DFT results

formula; symmetry; system; method; result
CuAl2SbTe2; I-4m2, #119; -; r²SCAN+rVV10; "theoretical density 4.93 g/cm^3; energy relative to the most stable decomposition products 31 meV/atom; cohesive energy E_c 3.57 eV/atom"
Ni7RhAs7Se8S; P1, #1; -; OFR2; average volume per atom 16 Å3/atom
SrCaCuSF3; P4/nmm; -; the study of doping limits (r²SCAN, against HSE06's band edges); E_CBM − E_pin for n-type doping 1.87 eV
Pr5Pt2Bi; I4/mcm, #140; -; PBEsol; average volume per atom 28 Å3/atom
RbAlTe2; I4/mcm, #140; against: water; G0W0@r²SCAN; calculated G₀W₀ quasiparticle band gap 3.42 eV
Be2OS; I-42d, #122; -; r2SCAN; "shear modulus of elasticity 97 GPa; Young's modulus of elasticity 238 GPa"
Li2LaAlO4; P3121, #152; -; PBEsol ΔSCF, scaled to measurement; estimated E_abs (Ce³⁺, lowest 4f→5d) 3.01 eV
manganese(II) pyroarsenate; C2, #5; -; HSE06; calculated smallest valence-to-conduction band separation at the same k-point 3.28 eV
CaBi2O6; P321, #150; -; HSE06; calculated band gap 2.0 eV
MgAu2SiS4; I-42m; -; r²SCAN+rVV10; calculated smallest valence-to-conduction band separation at the same k-point 0.97 eV
Cu6Zn7Al4Se16; P1, #1; -; r2SCAN; magnetic moment 0.0 μ_B/atom
In8W7Se14S8; R3, #146; -; r2SCAN; heat of formation -0.7 eV/atom